Fe1 Ga1 O4 (I41md, No. 109) was studied in r2SCAN, where its cell parameter a equals 6.266 Å, its lattice constant c equals 5.790 Å, its ρ_calc equals 5.539 g/cm³, its nearest-neighbor distance averaged over all atoms equals 1.830 Å, its smallest first-neighbour distance of gallium equals 1.922 Å and its distance from Ga to its farthest first-shell neighbor equals 1.957 Å.
Ge2 O8 Ta1 Y1 (I-4m2, No. 119) (uniaxial [001] strain of +4.5%) was studied in LAK (remark: doubtful), where its hole effective mass mh* harmonically averaged over directions equals 1.003 m₀.
Within HSE06, As2 Ga1 In5 Sb4 (Pm, No. 6) (uniaxial [010] strain of +0.5%) is found to have a calculated bandgap of 0.00 eV.
Se3 Sn2 Zn1 (I4/mmm, No. 139) was studied in LDA, where its average volume per atom equals 23.4 Å^3/atom.
Sc2Nb6AsP3 (Amm2) was studied in PBEsol, where its E_f equals -0.88 eV per atom.
Cs2 Mg1 S4 Sn1 (I-42m, No. 121) was studied in HSE06, where its calculated direct gap Eg,dir equals 3.572 eV and its hole effective mass mh* harmonically averaged over directions equals 0.896 m₀.
Nb4 Se10 W1 (R3m, No. 160) was studied in rVV10, where its E_f equals -0.72 eV per atom.
Ir1 Pt3 W4 (Fmm2, No. 42) was studied in PET-OMat-S (machine-learned potential), where its lowest ω_opt(Γ) (< 0 if imaginary) equals 91.62 cm⁻¹.
Fe1 In2 S4 (I-4, No. 82) was studied in r2SCAN (remark: doubtful: it includes the strain energy of another functional's geometry), where its E_f equals -0.66 eV per atom.
Ca1 I6 K1 Na1 Sr1 (R3, No. 146) was studied in r2SCAN, where its E_f equals -1.90 eV per atom.
Within sX-LDA, Ca1 N1 O2 Ta1 (I4/mcm, No. 140) is found to have a calculated direct gap Eg,dir of 2.070 eV and a hole effective mass mh* harmonically averaged over directions of 0.370 m₀. When Ca1 N1 O2 Ta1 (orthorhombic perovskite, Pnma) is measured, the band gap is 2.4 eV (powder, diffuse reflectance).
In4Sb2Se9 (Cm) was studied in PET-OMAD-S+D3(BJ) (machine-learned potential), where its lowest ω_opt(Γ) (< 0 if imaginary) equals 42.12 cm⁻¹.
Within WC, Cd1 Pd1 (Pm-3m, No. 221) is found to have an electronic DOS in a window of about ±0.2 eV centered on the Fermi energy of 0.409 states/eV per atom.
Within PBEsol, GeBi2S2Te2 (Pmm2) (at 2 GPa) is found to have a calculated bandgap of 0.00 eV.
Within PBEsol, Al5 Ga2 P7 (R3m, No. 160) (uniaxial [11-20] strain of +1%) is found to have a calculated direct gap Eg,dir of 1.869 eV.
C5H8BrIN2OTe (P-1, No. 2) was studied in r2SCAN+D3(BJ) (remark: doubtful), where its hole effective mass mh* harmonically averaged over directions equals 3.373 m₀.